NaBa₂Sr₂SiS₄ in I4̄, tetragonal / DFT-r2SCAN / average volume per atom 29 Å³ per atom
Ti₆Pt₇Ge₃As₄ in R3, rhombohedral / DFT-r2SCAN / magnetic moment 0.0 μ_B/atom
Sr₃₉NdCu₁₅HgO₆₄ in P1, triclinic / r2SCAN+U / average volume per atom 14 Å³ per atom
Li₁₆Ca₆Pd₇ in Fm3̄m, cubic / DFT-r2SCAN / magnetic moment 0.0 μ_B/atom
Mg₃Ni₃Al₂ in R3̄m, rhombohedral / DFT-r2SCAN / density 4.30 g/cm^3 / formation energy with respect to competing phases 111 meV/atom / cohesive energy (E_coh) 3.58 eV per atom / density of states at the Fermi energy 0.57 per eV per atom
NaIrO3 in Cmcm / DFT-r2SCAN / formation energy per atom -1.2 eV per atom
Sr2C3 in C2/m / r2SCAN+rVV10 / density 4.08 g/cm^3 / formation energy with respect to competing phases -68 meV/atom / cohesive energy (E_coh) 5.60 eV per atom
BaSnSeS in P21/c / r2SCAN+rVV10 / density 5.10 g/cm^3 / formation energy with respect to competing phases -3 meV/atom / cohesive energy (E_coh) 4.35 eV per atom
Zr₄P₂Te₃ in P3̄m1, trigonal / r2SCAN+rVV10 / layer exfoliation energy 23.1 meV/Å² / exfoliation energy excluding the vdW contribution 4.8 meV/Å²
YPt₅In₂ in I4/mmm, tetragonal / DFT-r2SCAN / magnetic moment 0.0 μ_B/atom
BePtBr₆ in P1̄, triclinic / DFT-HSE06 / computed electronic band gap 2.1 eV
MnNi₂Pd₃ in P3̄m1, trigonal / DFT-r2SCAN / magnetic moment 1.1 μ_B/atom
KCuZnTiSe₃S in Ama2, orthorhombic / DFT-r2SCAN / density 3.90 g/cm^3 / formation energy with respect to competing phases 33 meV/atom / cohesive energy (E_coh) 3.77 eV per atom
IrAs₂(110) surface in Fdd2, orthorhombic / DFT-r2SCAN / γ_surf 1.6 J/m^2
SrCaAlTaO₆ in F4̄3m, cubic / DFT-r2SCAN / average volume per atom 12 Å³ per atom
V₉W₅Se₂₄ in Pmm2, orthorhombic / DFT-r2SCAN / average volume per atom 20 Å³ per atom
Cu6Si in R-3m / DFT-r2SCAN / average volume per atom 12 Å³ per atom
HfV₁₅B₁₆ in Pmm2, orthorhombic / DFT-r2SCAN / formation energy per atom -0.9 eV per atom
VGa₂Al in I4/mmm, tetragonal / r2SCAN+rVV10 / formation energy per atom -0.2 eV per atom
HgSe in P1 / r2SCAN+rVV10 / formation energy per atom -0.2 eV per atom; vs observed: HgSe (F-43m): formation enthalpy -59.5 kJ/mol (298 K)
ordered In₀.₅Al₀.₅Sb in P4̄m2, tetragonal, V_{In}⁰ center, In-rich growth conditions / r2SCAN+rVV10 / ΔE_f 2.8 eV
In₃P₆N₁₃(022̄1) surface in R3m, rhombohedral / DFT-r2SCAN / γ_surf 1.9 J/m^2
Li₃FeAl₂O₆ in P4₃2₁2, tetragonal / r2SCAN+U / average volume per atom 11 Å³ per atom
pyrochlore Sc2Si2O7 in Fd-3m / DFT-HSE06 / formation energy per atom -3.2 eV per atom
La₃Cu₃Bi₄ in I4̄3d, cubic / DFT-HSE06 / computed smallest valence-to-conduction band separation at the same k-point 0.60 eV
BeSi₄O₉ in P1̄, triclinic / DFT-HSE06 / formation energy per atom -2.9 eV per atom
In₃RhS₆ in Fdd2, orthorhombic / rev-vdW-DF2 / average volume per atom 22 Å³ per atom
I-Cu₂WS₄ in I4̄2m, tetragonal / rev-vdW-DF2 / computed electronic band gap 1.4 eV; vs observed: optical gap 2.1 eV (roughly, at an unstated temperature, by diffuse reflectance, on a powder)
BiSbTe3 in P3m1 / r2SCAN+rVV10 / density 6.87 g/cm^3 / formation energy with respect to competing phases 7 meV/atom / cohesive energy (E_coh) 2.76 eV per atom
Be₄PoSe₃ in I4̄2m, tetragonal / r2SCAN+rVV10 / average volume per atom 19 Å³ per atom
Mn₄FeCo₃(011) surface in Immm, orthorhombic / DFT-r2SCAN / γ_surf 2.4 J/m^2
Sc₂Zr₃MoN₆ in C2/m, monoclinic / DFT-PBEsol / B_0 262 GPa